Formula; Symmetry; System; Method; Remark; Result; experimental value
beta-Be3N2; -; +1.5% biaxial strain parallel to (0001); HSE06; -; "lattice parameter a 2.872 Å; unit-cell parameter c 9.652 Å; crystal density 2.651 g/cm³; mean NN distance 1.691 Å; smallest first-neighbour distance of nitrogen 1.658 Å; maximum first-shell bond length around nitrogen 1.822 Å"; "unstrained Be3N2 (P63/mmc): a = 2.841, c = 9.693 Å (diffraction); unstrained Be3N2 (β, hexagonal, P63/mmc): density 2.71 g/cm³ (theoretical density)"
monoclinic C2H4O2SSe; Pc; -3% uniaxial deformation along [010]; HSE06+D3; -; CBM effective mass 1.12 mₑ; -
L10-ordered GaMn; -; +3% uniaxial deformation along [110]; PBEsol+DMFT; not the ground state; "highest long-lived on-site d-electron moment in the paramagnetic (PM) phase 2.400 Bohr magnetons; max. d-shell μ_inst 2.866 Bohr magnetons"; -
trigonal B2PAs; P3m1; ε_biax = +2.4% in the (0001) plane, all other strains zero; PET-OMat-S (machine-learned potential); -; "energy difference ΔE with respect to the unstrained lattice 17.19 meV per atom; ⟨σ_∥⟩ (tension positive) 8.566 GPa"; -
trigonal NiRu4Co5; P3m1; -; MACE-MPA-0 (machine-learned potential); -; volume per atom 12.3 Å^3/atom; -
LuGeSi; Cmcm; -; r2SCAN; without LO-TO splitting; highest Γ-point phonon frequency 435 cm^-1; -
tetragonal MoZr2Si2; P4/mbm; +1.8% shear deformation between [110] and [001]; PBEsol; -; "589 nm reflectivity 54.71 %; index of refraction at 589 nm 3.790; absorption index k at 589 nm 3.245; index of refraction at 193 nm 2.338; absorption index k at 193 nm 2.480"; -
tetragonal Cu4Ti3; I4/mmm; -; PBEsol+SOC; -; "average DOS within approximately ±0.2 eV of the Fermi level 0.522 states/eV per atom; largest local magnetic moment (spin contribution) 0.288 Bohr magnetons; maximum on-site orbital magnetic moment (absolute value) 0.003 Bohr magnetons"; ordered moment 0.17 μB (single crystal, for Ti, 5 K, single-crystal neutron diffraction)
orthorhombic Pd8TaZr; Cmmm; -; r2SCAN; -; volume per atom 15.8 Å^3/atom; -
CsIn3; I-4m2; -1.5% uniaxial strain along [001], other dimensions held; HSE06; -; "computed smallest valence-to-conduction band gap at the same k-point 0.446 eV; energy difference ΔE with respect to the unstrained lattice 1.600 meV per atom; σ (uniaxial, tension positive) -0.895 GPa"; -
monoclinic Cu9Ni; Cm; -; PBEsol; -; average DOS within approximately ±0.2 eV of the Fermi level 0.384 states/eV per atom; -
Hf2ZrGeO8; Cmmm; -; PBEsol; -; E_f -3.08 eV per atom; -
tetragonal Rh5ScSb; P4/mmm; -; PBEsol+DMFT; -; "highest long-lived on-site d-electron moment in the paramagnetic (PM) phase 0.114 Bohr magnetons; max. d-shell μ_inst 1.249 Bohr magnetons; ratio of the quasiparticle effective mass to the band mass 1.168"; -
Fe5PtPdNi; Amm2; -; EAM (force field); -; volume per atom 12.2 Å^3/atom; -
trigonal VSeTe; P3m1; -; MN15-L; -; net spin moment 0.43 Bohr magnetons per atom; -
Al2TaNbO8; P2; -; r2SCAN; -; computed smallest valence-to-conduction band gap at the same k-point 4.028 eV; -
tetragonal RhIr2Fe; I-4m2; -; LDA; -; computed band-gap energy 0.00 eV; -
cubic AuRuSc2; Fm-3m; -; OFR2; -; computed band-gap energy 0.00 eV; -
tetragonal Pt5Ni3Si4; I-42m; I-42m configuration, 58% heteroatomic pairs; LAK; doubtful: it includes the strain energy of another functional's geometry; E_f -0.59 eV per atom; -
high-temperature hexagonal Al2BaO4; -; ε_biax = +2.4% in the (0001) plane, all other strains zero; HSE06; doubtful; directionally averaged hole effective mass (harmonic mean) 2.695 mₑ; -
rhombohedral Al7P2As2Sb3; R3m; -; PBEsol; -; volume per atom 24.8 Å^3/atom; -
tetragonal Au4Si; I-42m; -; RPA@r2SCAN; -; E_f 0.05 eV per atom; -
orthorhombic Al8Ni2Nb; Immm; +4.5% biaxial strain parallel to (100); r2SCAN+rVV10; -; "energy difference ΔE with respect to the unstrained lattice 33.89 meV per atom; ⟨σ_∥⟩ (tension positive) 7.806 GPa"; -
monoclinic Zn4S3Te; Pm; -; PBEsol; -; volume per atom 21.2 Å^3/atom; -
monoclinic Al4Ga3In3P6As4; Cm; -; PBEsol; -; CBM effective mass 0.10 mₑ; -
NaPrRuH6; F-43m; -; PBEsol; -; E_f -0.49 eV per atom; -
ilmenite-type MgGeO3; R-3; -1% uniaxial deformation along [0001]; HSE06; -; CBM effective mass 0.35 mₑ; -
anatase TiO2; I41/amd; -0.5% uniaxial strain along [100]; PBEsol; -; volume per atom 11.4 Å^3/atom; unstrained TiO2 (I41/amd): volume 12.01 Å³/atom (diffraction)
rhombohedral PtNb7; R-3m; -; r2SCAN; -; volume per atom 17.5 Å^3/atom; -
Sr2Pt3LiAs4; P-4m2; -; HSE06; -; volume per atom 19.9 Å^3/atom; -
tetragonal RuMo8; I4/mmm; -; PBEsol; -; "C33 457.1 GPa; C44 101.8 GPa; VRH Poisson's ratio 0.323; polycrystalline longitudinal sound velocity 6.401 km s⁻¹; polycrystalline transverse sound velocity 3.274 km s⁻¹; Debye temperature derived from elastic moduli 441.2 K"; -
Nb3Ru3Ga2; R3m; on the lattice of V3Ru3Ga2; r2SCAN-L; -; average DOS within approximately ±0.2 eV of the Fermi level 0.689 states/eV per atom; -